Calculated properties

compound; space group; system; measured; method; result
zincblende boron nitride; -; -; "band gap = 6.4 eV (cubic); BN (hexagonal layered, P63/mmc): smallest direct gap = 6.36 eV (film, 300 K, photocurrent excitation spectroscopy)"; QSGW with the vertex; "vertex-corrected QSGW band gap 6.95 eV; Eg^dir (QSGW + vertex) 11.96 eV"
weberite-type La3TaO7; -; -; -; DFT-r2SCAN; "modulus of rigidity (G) 72 GPa; E 183 GPa"
α-tungsten monoboride; -; -; -; r2SCAN, from the Fermi surface; direction-averaged plasma frequency 5.90 eV
rutile niobium(IV) oxide; -; -; -; r2SCAN+rVV10; magnetization M 0.00 Bohr magnetons per atom
YRhTe; F-43m; temperature: 600, bands: hse06, carriers: holes, doping: 19; -; phonons at Γ and the response to a field (r2SCAN+rVV10); "DC dielectric constant specified in the AMSET settings 18.7; effective polar optical phonon energy 23 meV"
cadmium phosphorus triselenide; R-3, #148; -; -; a thermal average over PBEsol's bands (fitted to HSE06's); electron conductivity mass m*c from the HSE06 band structure 0.214 m_e
CdZn2Se2Br2; P-4m2, #115; -; -; DFT-HSE06; calculated energy gap 2.70 eV
Mg2Ga; Pnnm; -; Mg2Ga (P-62c): density = 3.25 g/cm³ (single crystal, X-ray density); DFT-r2SCAN; "ρ 3.28 g/cm^3; energy relative to competing phases 83 meV per atom; cohesive energy Ec 2.16 eV atom⁻¹; density of states at the Fermi level 0.29 per eV per atom"